Calculated properties

compound & space group & case & method & E_f [eV per atom] & expt. \\
\hline
Si31Bi & #217 & - & HSE06 hybrid DFT & 0.06 & - \\
TiSi31 & I-43m & - & r2SCAN meta-GGA & 0.07 & - \\
LuGaCl & P-3m1 & - & r2SCAN+rVV10 & -1.49 & - \\
ReSc2Li & #225 & - & r2SCAN meta-GGA & 0.02 & - \\
Sn2RhSr & #63 & - & r2SCAN+rVV10 & -0.71 & - \\
Mg2CeGe2 & #123 & - & r2SCAN meta-GGA & -0.57 & - \\
AlBaGeH & #156 & - & DFT (PBEsol) & -0.57 & - \\
Mg2ThSi2 & #123 & - & r2SCAN meta-GGA & -0.45 & - \\
La2SbTe & #123 & - & r2SCAN+rVV10 & -1.72 & - \\
AgBa2O2Br & #166 & - & r2SCAN+rVV10 & -2.17 & - \\
CrCa15S16 & #139 & - & r2SCAN meta-GGA & -2.34 & - \\
AgSr2O2Cl & #166 & - & r2SCAN+rVV10 & -2.32 & - \\
Cu (copper) & - & - & r2SCAN meta-GGA & 0.00 & - \\
AlB2-type zirconium boride & #191 & - & r2SCAN+rVV10 & -1.09 & formation enthalpy -322.6 kJ/mol (C32, 298 K) \\
Zn16SbS15 & I-43m & no spin & r2SCAN meta-GGA & -0.87 & - \\
GaN (gallium mononitride) & - & - & r2SCAN meta-GGA & -0.63 & formation enthalpy -130 kJ/mol, or -0.67 eV per atom (a quantity whose measured values have been debated) \\
AlN (aluminium nitride) & - & - & r2SCAN meta-GGA & -1.64 & formation enthalpy -318 kJ/mol, or -1.65 eV/atom (298 K, Kubaschewski thermochemical tables) \\
ThCr2Si2-type Co2SrSi2 & - & - & r2SCAN+rVV10 & -0.46 & - \\
OsW2B2 & #58 & - & r2SCAN+rVV10 & -0.28 & - \\
KTlO2 & R-3m & - & r2SCAN meta-GGA & -1.18 & - \\
AuSr2O2I & #166 & - & r2SCAN+rVV10 & -2.10 & - \\
OsB2 (osmium diboride) & #194 & - & r2SCAN+rVV10 & -0.22 & - \\
Ga27As26P & #216 & - & r2SCAN meta-GGA & -0.46 & - \\